{"formula": "W4Cu", "sg": "I4/mmm", "xc": "DFT (r2SCAN)", "ΔH_f [eV/atom]": 0.28}
{"formula": "CdHg4Se2Te3", "sg": "R3m", "xc": "MACE-MPA-0 (machine-learned potential)", "ΔH_f [eV/atom]": -0.25}
{"formula": "WRh", "sg": "Pmma", "xc": "r2SCAN+SOC", "ΔH_f [eV/atom]": -0.13}
{"formula": "Cd3PbS3Te", "sg": "P3m1", "xc": "optB88-vdW", "ΔH_f [eV/atom]": -0.58}
{"formula": "Cs2SnCl2I2", "sg": "I4/mmm", "xc": "DFT (r2SCAN)", "ΔH_f [eV/atom]": -1.64}
{"formula": "Cd2Hg2ZnS5", "sg": "Imm2", "xc": "DFT (r2SCAN)", "ΔH_f [eV/atom]": -0.61}
{"formula": "TiNbPd4", "sg": "Pmmm", "xc": "DFT (PBEsol)", "ΔH_f [eV/atom]": -0.55}
{"formula": "Ag2N2C2SO", "sg": "Pm", "xc": "MACE-MPA-0+D3(BJ) (machine-learned potential)", "remark": "doubtful: it relaxed to a cell whose proportions differ from the given one's by over 8%", "ΔH_f [eV/atom]": -0.05}
{"formula": "VNi2Ga", "sg": "P4/mmm", "xc": "r2SCAN+rVV10", "ΔH_f [eV/atom]": -0.26}
{"formula": "Ca2MgY", "sg": "P4mm", "xc": "PET-OMAD-S (machine-learned potential)", "ΔH_f [eV/atom]": 0.00}
{"formula": "TaSbO5", "sg": "P4/n", "xc": "MACE-MPA-0 (machine-learned potential)", "ΔH_f [eV/atom]": -2.13}
{"formula": "niobium diboride", "sg": "Pmmn", "xc": "DFT (r2SCAN)", "ΔH_f [eV/atom]": -0.26, "observed": "NbB2 (P6/mmm): formation enthalpy = -181 kJ/mol (298 K, direct synthesis calorimetry)"}
{"formula": "YPdAs", "sg": "P-6m2", "xc": "RPA@r2SCAN", "ΔH_f [eV/atom]": -1.26}
{"formula": "InAl2P2As", "sg": "P3m1", "xc": "DFT (LDA)", "ΔH_f [eV/atom]": -0.42}
{"formula": "PtPdTl", "sg": "C2/m", "xc": "PET-OMat-S (machine-learned potential)", "ΔH_f [eV/atom]": -0.10}
{"formula": "Hf2TiSe3Te3", "sg": "P3m1", "xc": "rVV10", "ΔH_f [eV/atom]": -0.97}
{"formula": "MgNb2Rh3", "sg": "P4/mmm", "xc": "r2SCAN+rVV10", "ΔH_f [eV/atom]": -0.47}
{"formula": "Zr3WSSe7", "sg": "Pm", "xc": "r2SCAN+rVV10", "ΔH_f [eV/atom]": -1.17}
{"formula": "PdNi3Si4", "sg": "Amm2", "xc": "hybrid DFT (HSE06)", "remark": "doubtful: it includes the strain energy of another functional's geometry", "ΔH_f [eV/atom]": -0.49}
{"formula": "Si5C", "sg": "Imm2", "xc": "DFT (LDA)", "ΔH_f [eV/atom]": 0.13}
{"formula": "LaRhGa3", "sg": "I4mm", "xc": "DFT (PBEsol)", "ΔH_f [eV/atom]": -0.71}
{"formula": "LaZr3", "sg": "P4/mmm", "xc": "DFT (PBEsol)", "ΔH_f [eV/atom]": 0.10}
{"formula": "CaLa2SnO", "sg": "P4/mmm", "xc": "r2SCAN+rVV10", "ΔH_f [eV/atom]": -1.70}
{"formula": "Ti2NbCo6Ga3", "sg": "Immm", "xc": "DFT (r2SCAN)", "ΔH_f [eV/atom]": -0.46}